Calculated properties

ordered Na0.5Li0.5BeP (space group #164) by MACE-MPA-0 (machine-learned potential) => atomic volume 15.6 Å3/atom
geikielite (MgTiO3) (space group R-3), +2% biaxial strain in the (11-20) plane by rigid-ion Morse (force field) => atomic volume 10.9 Å3/atom; vs measured: unstrained MgTiO3 (R-3): volume = 10.26 Å³/atom (diffraction)
SiC (space group #156), -3% axial strain in the [11-20] direction by AM05 => atomic volume 10.1 Å3/atom; vs measured: unstrained SiC (R3m): volume = 10.35 Å³/atom (diffraction)
Zn7Se4S2Te (space group Cm) by r2SCAN+D3(BJ)-ATM => atomic volume 22.3 Å3/atom
ordered WS0.5Te1.5 (space group #8) by r2SCAN+rVV10 => atomic volume 23.5 Å3/atom
ordered Hf0.5Zr0.5S2 (space group #164), superlattice period 1 + 1 by r2SCAN+D3(BJ) => atomic volume 22.4 Å3/atom
ordered Sc0.5In0.5N (space group #31) by PET-MAD-S 1.6 (machine-learned potential) => atomic volume 15.1 Å3/atom
Pd2PtIn3 (space group #164) by MS-B86bl => atomic volume 17.5 Å3/atom
1T-PtS2, (10-10) in-plane biaxial strain of -1.5% by SevenNet-l3i5+D3(BJ) (machine-learned potential) => atomic volume 17.3 Å3/atom; vs measured: unstrained PtS2 (P-3m1): volume = 18.26 Å³/atom (diffraction)
BaMg4Ga2Al (space group P4/mmm) by HSE06 => atomic volume 25.2 Å3/atom
CsZn4BiAs2 (space group #123), at a pressure of 1.5 GPa by HSE06 => atomic volume 24.8 Å3/atom
Ba2TaSnO6 (space group #123), +1.5% axial strain in the [110] direction by WC => atomic volume 14.5 Å3/atom
NbIrAgAl (space group #216) by HSE06 => atomic volume 15.8 Å3/atom
Hf2WPd (space group #123), +3% axial strain in the [110] direction by PET-OMat-S (machine-learned potential) => atomic volume 18.6 Å3/atom
Ca2Mg2AsSe2Cl (space group #44) by r2SCAN+D3(BJ) => atomic volume 23.1 Å3/atom
α-Ti (space group P63/mmc) by HSE06 => atomic volume 17.2 Å3/atom; vs measured: volume = 17.64 Å³/atom (diffraction)
InScO2 (space group #166) by PBEsol => atomic volume 15.2 Å3/atom
BeCdSn2SbAs3 (space group #8), (001) in-plane biaxial strain of -2.4% by SevenNet-0 (machine-learned potential) => atomic volume 27.0 Å3/atom
NbCo5 (space group #65) by SevenNet-0 (machine-learned potential) (remark: doubtful: it relaxed to a cell whose proportions differ from the given one's by over 8%) => atomic volume 11.7 Å3/atom
K2AgAuTe2 (space group P-6m2) by MACE-MPA-0 (machine-learned potential) => atomic volume 33.4 Å3/atom
AgInTe2 (space group #122), at a pressure of 1.5 GPa by HISS => atomic volume 32.7 Å3/atom; vs measured: AgInTe2 (I-42d) at ambient pressure: volume = 33.02 Å³/atom (diffraction)
Tl2MnSnSe4 (space group #121) by r2SCAN => atomic volume 28.2 Å3/atom
NaAlTe2 (space group #140) by PET-MAD-S 1.6 (machine-learned potential) => atomic volume 29.3 Å3/atom
W2CuNi (space group #25) by PBEsol => atomic volume 13.2 Å3/atom
CaCo2BP (space group #107) by optB86b-vdW => atomic volume 13.2 Å3/atom
monoclinic ZrO2 (space group P21/c), at 15 GPa by rigid-ion Morse (force field) => atomic volume 11.0 Å3/atom; vs measured: ZrO2 (P21/c) at ambient pressure: volume = 11.72 Å³/atom (diffraction)
AgTeF6 (space group #225), (111) in-plane biaxial strain of +0.8% by r2SCAN => atomic volume 19.9 Å3/atom
Hf2Co3Al (space group #65) by r2SCAN => atomic volume 14.5 Å3/atom
Nb5VMo2 (space group #5), -4.5% axial strain in the [100] direction by PET-OMat-S (machine-learned potential) => atomic volume 16.9 Å3/atom
BN (space group F-43m), +0.8% biaxial strain in the (110) plane by PET-MAD-S 1.6 (machine-learned potential) => atomic volume 5.9 Å3/atom; vs measured: unstrained BN (F-43m): volume = 5.91 Å³/atom (diffraction)
ordered Ge0.25Si0.75O2 (space group #65) by rVV10 => atomic volume 8.6 Å3/atom
AgCuZnGeTe4 (space group #82), (001) in-plane biaxial strain of -1.5% by r2SCAN => atomic volume 28.5 Å3/atom